First-principles data

monoclinic Ag1 Au1 Br2 Cl2 (space group P21/c); rev-vdW-DF2; calculated direct band gap: 0.39 eV
Heusler Pd2MnSn; r2SCAN; maximum magnetic moment on an individual atom: 4.21 Bohr magnetons; magnetisation μ0M: 0.79 T; magnitude of the spin polarization at the Fermi level: 11 %; energy of the lowest non-ferromagnetic order relative to the ferromagnetic state: 33 meV per magnetic atom [measured: ordered moment = 4.23 μB (for Mn, magnetic and neutron diffraction study), saturation moment per atom = 1.06 μB (L21, spontaneous magnetisation at 4.2 or 5 K)]
monoclinic Cd2 O6 Sr1 Te1 (space group P21); r²SCAN+rVV10; formation energy from the elements: -1.79 eV atom⁻¹
rhombohedral B1 Eu1 O3 (space group R-3c); r2SCAN; maximum magnetic moment on an individual atom: 5.98 Bohr magnetons; magnetisation μ0M: 1.11 T